Simulation summary

YScInN3 in No. 8 by DFT-r2SCAN -> atomic volume 13.0 Å^3/atom
Pd4SiGe3 in Pm by DFT-PBEsol -> atomic volume 15.5 Å^3/atom
Sr2BiTaO6 in No. 38 by DFT-r2SCAN -> atomic volume 23.1 Å^3/atom
Ga3AlB2N6 in Cm by DFT (LDA) -> atomic volume 11.3 Å^3/atom
ordered W0.25Mo0.75SSe in No. 156 by GFN1-xTB (tight binding) (remark: doubtful: it relaxed to a cell whose proportions differ from the given one's by over 8%) -> atomic volume 18.5 Å^3/atom
AgCu2Au in P3m1, -1.2% biaxial strain in the (10-10) plane by PET-MAD-S 1.6 (machine-learned potential) -> atomic volume 14.6 Å^3/atom
CdZnSSe in P3m1, at 4 GPa by LAK -> atomic volume 23.6 Å^3/atom
trigonal tellurium in No. 152, (11-20) in-plane biaxial strain of +1.5% by r2SCAN+D3(BJ) -> atomic volume 34.7 Å^3/atom [experiment: unstrained Te (P3221): volume = 33.77 Å³/atom (diffraction)]
YCu in No. 221 by optB86b-vdW -> atomic volume 20.5 Å^3/atom
B20 CoGe in P213 by PET-MAD-S 1.6 (machine-learned potential) -> atomic volume 11.9 Å^3/atom
TaMoS2Se2 in No. 156, (0001) in-plane biaxial strain of +1.5% by PBE+D3(BJ) -> atomic volume 19.8 Å^3/atom
P-gold(I) bromide by PET-MAD-S 1.6+D3(BJ) (machine-learned potential) -> atomic volume 27.3 Å^3/atom [experiment: volume = 28.02 Å³/atom (diffraction)]
C in Fd-3m by PET-OMat-S (machine-learned potential) -> atomic volume 5.7 Å^3/atom [experiment: volume = 5.67 Å³/atom (313 K, diffraction)]
Li2NbBiO6 in No. 148 by MACE-MPA-0 (machine-learned potential) -> atomic volume 11.9 Å^3/atom
SrMgVO4 in I4mm, at 10 GPa by DFT-PBE -> atomic volume 11.4 Å^3/atom
Hf2VN3 in No. 164 by DFT-PBE (remark: doubtful) -> atomic volume 10.8 Å^3/atom